In the lab, AlP (F-43m) shows a formation enthalpy of -166.5 kJ/mol (single crystal, 298 K).
Q: What does DFT-PBEsol give for zinc-blende AlP [F-43m, no. 216]?
A: The formation energy per atom is -0.58 eV/atom.

Q: What does MACE-MPA-0 (machine-learned potential) give for ZrTa2Si6 [C222]?
A: The formation energy per atom is -0.48 eV/atom.

Experiment gives TiSi2 (Fddd) a formation enthalpy of -42.9 kcal/mol (orthorhombic).
Q: What does PET-OMAD-S (machine-learned potential) give for C54-TiSi2?
A: The formation energy per atom is -0.67 eV/atom.

Q: What does DFT-PBE give for MoSn2 [P6222]?
A: The formation energy per atom is 0.20 eV/atom.

Q: What does PET-OMAD-S (machine-learned potential) give for the Sc-Ta-Nb-Re compound ScTa2NbRe2 [Cm, no. 8]?
A: The formation energy per atom is -0.10 eV/atom.

Q: What does DFT-PBE give for ordered PbHf0.5Ti0.5O3 [Pmm2, no. 25]?
A: The formation energy per atom is -2.43 eV/atom.

Q: What does DFT-PBE give for ordered Ba0.5Sr0.5Zr0.5Ti0.5O3 [I-4, no. 82]?
A: The formation energy per atom is -3.20 eV/atom.

Q: What does r²SCAN+D4 give for BeZn2SSe2 [P3m1, no. 156] (remark: doubtful: it includes the strain energy of another functional's geometry)?
A: The formation energy per atom is -0.88 eV/atom.

Task: estimate the optB88-vdW result for Hf3VSe8 [C2/m] (remark: doubtful: it includes the strain energy of another functional's geometry).
Answer: formation energy per atom -1.20 eV/atom

Task: estimate the MS2 result for ordered Ge0.5Si2Sn0.5C2 [R3m, no. 160] (remark: doubtful: it includes the strain energy of another functional's geometry).
Answer: formation energy per atom 0.30 eV/atom

Task: estimate the DFT-PBEsol result for a sheet of Y4C4IBr3 (remark: doubtful: it includes the strain energy of another functional's geometry).
Answer: formation energy per atom -1.16 eV/atom

Q: What does DFT-PBE give for MnZnOTe [P3m1]?
A: The formation energy per atom is -0.60 eV/atom.

Task: estimate the AM05 result for ordered Si0.875Ge0.125 [R3, no. 146] (remark: doubtful: it includes the strain energy of another functional's geometry).
Answer: formation energy per atom 0.13 eV/atom

Q: What does AM05 give for ordered In0.5Al0.5P0.75As0.25 [Cm, no. 8] (remark: doubtful: it includes the strain energy of another functional's geometry)?
A: The formation energy per atom is -0.34 eV/atom.

Q: What does DFT (r2SCAN) give for ordered BaZr0.5Ti0.5O3 [Fm-3m, no. 225]?
A: The formation energy per atom is -3.56 eV/atom.

Experiment gives ZrTe2 (P-3m1) a formation enthalpy of -294.1 kJ/mol (powder, 298.15 K, fluorine combustion calorimetry).
Q: What does PET-OMAD-S (machine-learned potential) give for zirconium telluride (ZrTe2) [P-3m1, no. 164] (remark: doubtful: it includes the strain energy of another functional's geometry)?
A: The formation energy per atom is -0.89 eV/atom.